* hexagonal NbSi2: AM05 formation enthalpy -0.71 eV/atom [experimental value: formation enthalpy -161.1 kJ/mol, or -0.5566 eV/atom (powder, 298 K, direct synthesis calorimetry)]
* monazite-type SrSeO4: hybrid DFT (HSE06) formation enthalpy -1.73 eV/atom [experimental value: formation enthalpy -1142.6 kJ/mol (298 K)]
* C40 TaSi2: HSEsol formation enthalpy -0.59 eV/atom [experimental value: formation enthalpy -119.2 kJ/mol (298 K)]
* CsCdInTe3 (space group C2/c): r²SCAN0 formation enthalpy -0.92 eV/atom
* LaCuOTe (space group P4/nmm, #129): optB86b-vdW formation enthalpy -1.97 eV/atom
* Ta2AlC MAX phase (space group P63/mmc): SCAN formation enthalpy -0.53 eV/atom
* CaBi2 (space group Cmcm, #63): optB88-vdW formation enthalpy -0.59 eV/atom
* α-MnMoO4 (space group C2/m, #12): r²SCAN0 formation enthalpy -2.17 eV/atom [experimental value: formation enthalpy -1190 kJ/mol (298 K, thermochemical tables)]